{"compound": "MgHg4Se4Te", "space_group": "I-4m2", "method": "HSE06", "computed min. direct gap [eV]": 0.230}
{"compound": "Ag2HgGeS4", "space_group": "I-42m", "system": "-3% biaxial strain in the (001) plane", "method": "HSE06", "computed min. direct gap [eV]": 1.403, "strain energy [meV/atom]": 8.361, "average in-plane normal stress (+ tensile, − compressive) [GPa]": -1.962}
{"compound": "LiCd2GaO4", "space_group": "I-42m", "method": "HISS", "computed min. direct gap [eV]": 3.339, "mh* (harmonic average over directions) [m_e]": 0.925}
{"compound": "ordered HgS0.5Se0.5", "space_group": "P-4m2", "system": "with the lattice vectors of Cd2SSe", "method": "HSE12", "computed min. direct gap [eV]": 0.334}
{"compound": "MgZnCd2Te4", "space_group": "Cm", "system": "under biaxial strain of +3% in the (010) plane, other dimensions fixed", "method": "GW (G0W0 from r²SCAN)", "computed min. direct gap [eV]": 1.900}
{"compound": "niobium(V) oxide (Nb2O5)", "space_group": "C2/m", "system": "+0.8% uniaxial deformation along [100]", "method": "PBEsol", "computed min. direct gap [eV]": 2.762, "observed": "unstrained Nb2O5 (orthorhombic, Pbam): band gap 3.5 eV"}
{"compound": "ordered Ga0.5Al0.5N", "space_group": "Pmmn", "system": "(100) biaxial strain, ε = -2%", "method": "TASK", "computed min. direct gap [eV]": 4.038}
{"compound": "rhombohedral perovskite potassium niobate", "system": "uniaxial ε_[11-20] = +4.5%, ε⊥ = 0", "method": "r²SCAN", "computed min. direct gap [eV]": 3.798}
{"compound": "SiGe", "space_group": "Imm2", "system": "at 1.5 GPa", "method": "LMBJ", "computed min. direct gap [eV]": 0.853}
{"compound": "K2Sn2TeSe5", "space_group": "P1", "method": "PBEsol", "remark": "doubtful: it relaxed to a cell whose proportions differ from the given one's by over 8%", "computed min. direct gap [eV]": 1.028}
{"compound": "In5PAs3Sb", "space_group": "Imm2", "method": "HSE06", "computed min. direct gap [eV]": 0.347}
{"compound": "GeSi5", "space_group": "P3m1", "method": "M11", "computed min. direct gap [eV]": 6.207}
{"compound": "AgCuAl2Se4", "space_group": "I-42m", "method": "HSE06", "computed min. direct gap [eV]": 1.783, "mh* (harmonic average over directions) [m_e]": 0.425}
{"compound": "ordered Sn0.25Ge0.75Se2", "space_group": "P-4", "method": "GW (G0W0 from r²SCAN)", "computed min. direct gap [eV]": 2.551}
{"compound": "LiCuInAlTe4", "space_group": "I-4", "system": "uniaxial ε_[110] = +3%, ε⊥ = 0", "method": "HSE06", "computed min. direct gap [eV]": 1.964}
{"compound": "Zn3Se2Te", "space_group": "P3m1", "method": "LC-ωPBE", "computed min. direct gap [eV]": 6.101}
{"compound": "Mg2NF", "space_group": "I41/amd", "system": "at 10 GPa", "method": "r²SCAN", "computed min. direct gap [eV]": 3.323}
{"compound": "chalcopyrite AgAlS2", "space_group": "I-42d", "system": "-1% uniaxial strain along [001]", "method": "DD-PBE0", "computed min. direct gap [eV]": 3.408, "observed": "unstrained AgAlS2 (I-42d): band gap 3.13 eV (single crystal, room-temperature gap)"}
{"compound": "Na7TaO6", "space_group": "R3", "method": "TASK", "computed min. direct gap [eV]": 5.532}
{"compound": "MgCd2S2Se", "space_group": "I-4m2", "system": "(001) biaxial strain, ε = +1.6%", "method": "HSE06", "computed min. direct gap [eV]": 2.412}
{"compound": "RbLiGa2S4", "space_group": "I-4", "system": "(100) biaxial strain, ε = +3%", "method": "DD-RSH-CAM", "computed min. direct gap [eV]": 4.175}
{"compound": "SrRuHgH6", "space_group": "R3m", "method": "PBE0", "computed min. direct gap [eV]": 4.012, "Voigt–Reuss–Hill shear modulus [GPa]": 19.74, "modulus of elasticity (Hill average) [GPa]": 51.32, "elastic stiffness coefficient c11 [GPa]": 104.7, "elastic stiffness coefficient c12 [GPa]": 37.43, "elastic stiffness coefficient c13 [GPa]": 21.38}
{"compound": "GaBr2I", "space_group": "P63/mmc", "system": "-1.5% biaxial strain in the (11-20) plane, other dimensions held", "method": "HSE06", "computed min. direct gap [eV]": 1.977}
{"compound": "Ge8S3SeTe4", "space_group": "R-3m", "method": "HSE06", "computed min. direct gap [eV]": 0.498, "mh* (harmonic average over directions) [m_e]": 0.045}
{"compound": "SrSnHgO2Cl2", "space_group": "Cm", "method": "PBEsol", "computed min. direct gap [eV]": 2.422}
{"compound": "8H-zinc sulphide", "system": "(11-20) biaxial strain, ε = +0.8%", "method": "GW (G0W0 from r²SCAN)", "computed min. direct gap [eV]": 3.549, "observed": "unstrained ZnS (8H, P63mc): band gap 3.83 eV"}
{"compound": "ordered In0.8Al0.2Sb", "space_group": "I-4m2", "method": "HSE06", "computed min. direct gap [eV]": 0.629}
{"compound": "KNaS", "space_group": "Pnma", "system": "with the lattice vectors of KCuS", "method": "PBEsol", "computed min. direct gap [eV]": 1.776}
{"compound": "Tl3FBr2", "space_group": "Immm", "method": "HSE06", "computed min. direct gap [eV]": 2.849}
{"compound": "Sn2PtS3Se3", "space_group": "Cm", "system": "(001) biaxial strain, ε = -1%", "method": "HSE06", "computed min. direct gap [eV]": 1.849}
{"compound": "Al6P5As", "space_group": "P-4m2", "method": "HSE06", "computed min. direct gap [eV]": 2.210}
{"compound": "NaAgS", "space_group": "F-43m", "method": "MGGAC", "computed min. direct gap [eV]": 1.102}